NdSmN2 [R-3m]
functional: r2SCAN+rVV10
volume: 17 Å³/atom

CrOCl [Pmmn, orthorhombic]
functional: r2SCAN+rVV10
volume: 16 Å³/atom

Eu<sub>2</sub>VO<sub>4</sub> [I4/mmm, tetragonal]
functional: DFT-r2SCAN
volume: 13 Å³/atom
measured: volume 13.22 Å³/atom (diffraction)

KHTeOF<sub>4</sub> [P2<sub>1</sub>, monoclinic]
functional: r2SCAN+rVV10
volume: 15 Å³/atom

tetragonal RbCrF<sub>3</sub> perovskite
functional: DFT-r2SCAN
volume: 15 Å³/atom

BaCoS2 [P21/m]
functional: r2SCAN+rVV10
volume: 23 Å³/atom
measured: BaCoS2 (Cmme): volume 23.35 Å³/atom (295 K, diffraction)

Li2Mg3C9Cl8 [P-3m1]
functional: r2SCAN+rVV10
volume: 16 Å³/atom

LiSrN<sub>2</sub> [Pnma, orthorhombic]
functional: DFT-r2SCAN
volume: 14 Å³/atom

URhAl [P-62m, hexagonal]
functional: DFT-r2SCAN
volume: 19 Å³/atom
measured: volume 18.79 Å³/atom (diffraction)

La<sub>5</sub>Al<sub>8</sub> [R3m, rhombohedral]
functional: DFT-r2SCAN
volume: 24 Å³/atom

LiPt<sub>6</sub>Be [R-3, rhombohedral]
functional: DFT-r2SCAN
volume: 14 Å³/atom

TeF4 [P212121]
functional: r2SCAN+rVV10
volume: 14 Å³/atom
measured: volume 16.07 Å³/atom (diffraction)

OsSbP [P2<sub>1</sub>/c, monoclinic]
functional: r2SCAN+rVV10
volume: 18 Å³/atom

ScFeGe [P-62m]
functional: DFT-PBE
volume: 16 Å³/atom

Li<sub>2</sub>MgPb [Fm-3m, cubic]
functional: r2SCAN+rVV10
volume: 19 Å³/atom
measured: volume 19.49 Å³/atom (diffraction)

MnFe<sub>2</sub>O<sub>3</sub> [P-4m2, tetragonal]
functional: r2SCAN+U
volume: 13 Å³/atom

As3PO2S4 [P-1]
functional: r2SCAN+D4
volume: 23 Å³/atom

LiCaBO3 [P-6]
functional: DFT-r2SCAN
volume: 11 Å³/atom
measured: LiCaBO3 (Pbca): volume 10.30 Å³/atom (diffraction)

KAgPdF<sub>6</sub> [I-4, tetragonal]
functional: DFT-r2SCAN
volume: 15 Å³/atom

Mn<sub>2</sub>Fe<sub>2</sub>PdZn [P4/nmm, tetragonal]
functional: DFT-r2SCAN
volume: 14 Å³/atom

Gd<sub>6</sub>SnSb [Fm-3m, cubic]
functional: DFT-r2SCAN
volume: 29 Å³/atom

Bi<sub>4</sub>CuCoO<sub>8</sub> [P-4, tetragonal]
functional: r2SCAN+U
volume: 16 Å³/atom

AgSeO3 [Pnma]
functional: DFT-r2SCAN
volume: 14 Å³/atom

K2PtAs2 [Cmcm]
functional: DFT-PBE
volume: 29 Å³/atom

K<sub>2</sub>VO<sub>3</sub> [Cmcm, orthorhombic]
functional: r2SCAN+U
volume: 15 Å³/atom

Li<sub>3</sub>FeNbO<sub>5</sub> [P-1, triclinic]
functional: r2SCAN+U
volume: 10 Å³/atom

PaSi2 [P6/mmm]
functional: DFT-r2SCAN
volume: 18 Å³/atom

marcasite-type NaO<sub>2</sub>
functional: DFT-HSE06
volume: 14 Å³/atom
measured: volume 13.53 Å³/atom (diffraction)

Mg<sub>2</sub>(PO<sub>4</sub>)Cl [Pna2<sub>1</sub>, orthorhombic]
functional: DFT-r2SCAN
volume: 13 Å³/atom

B20 MnSi, no spin
functional: DFT-r2SCAN
volume: 11 Å³/atom
measured: MnSi (P213): volume 11.82 Å³/atom (diffraction)

Rb<sub>3</sub>NbSe<sub>4</sub> [P-42<sub>1</sub>c, tetragonal]
functional: DFT-PBE
volume: 38 Å³/atom

Li<sub>2</sub>MgSnSe<sub>4</sub> [P2/m, monoclinic]
functional: r2SCAN+rVV10
volume: 20 Å³/atom